1. Cd3InGa2P3Se3 (space group Cm): DFT-r2SCAN V/N 25 Å³/atom
2. stannite copper cadmium tin sulfide (space group I4̄2m, no. 121), +2.4% uniaxial strain parallel to [001]: DFT-r2SCAN V/N 21 Å³/atom
3. CdMg4S4Se (space group I-4m2): DFT-PBEsol V/N 24 Å³/atom
4. Cd2SeTe (space group I-42d), at 1 GPa: SevenNet-0+D3(BJ) (machine-learned potential) V/N 31 Å³/atom
5. CaMgIn (space group I4/mmm, no. 139): DFT-PBEsol V/N 27 Å³/atom
6. RbLi₂SbBr₆ (space group R3̄, no. 148), (0001) biaxial strain, ε = -1.6%: mBEEF V/N 34 Å³/atom
7. SC16 gallium arsenide, +2% uniaxial strain parallel to [001]: r2SCAN50 V/N 21 Å³/atom [experiment: unstrained GaAs (F-43m): volume = 22.59 Å³/atom (diffraction)]
8. ZrNbAlC (space group P3̄m1, no. 164): MACE-MPA-0 (machine-learned potential) V/N 16 Å³/atom
9. HgZn₂S₂Te (space group Imm2, no. 44): PET-MAD-S 1.6 (machine-learned potential) V/N 24 Å³/atom
10. NaGeCl₃ (space group R3c, no. 161): vdW-DF V/N 29 Å³/atom
11. LaCu2Si3 (space group P6/mmm): SG4 V/N 16 Å³/atom
12. Zr₄InB₂S (space group P6̄m2, no. 187): r2SCAN+D3(BJ)-ATM V/N 18 Å³/atom
13. ordered MgBr₀.₅I₁.₅ (space group Pm, no. 6), -3% uniaxial strain parallel to [010]: MACE-MPA-0+D3(BJ) (machine-learned potential) V/N 32 Å³/atom
14. BaAg2Sn2 (space group Fmmm): vdW-DF2 V/N 31 Å³/atom [experiment: BaAg2Sn2 (I4/mmm): volume = 26.26 Å³/atom (diffraction)]
15. Au3P2 (space group P-4m2): DFT-PBEsol V/N 18 Å³/atom
16. HfZrS₃Se (space group Pm, no. 6), -2% uniaxial strain parallel to [001]: HSE06+D3 V/N 23 Å³/atom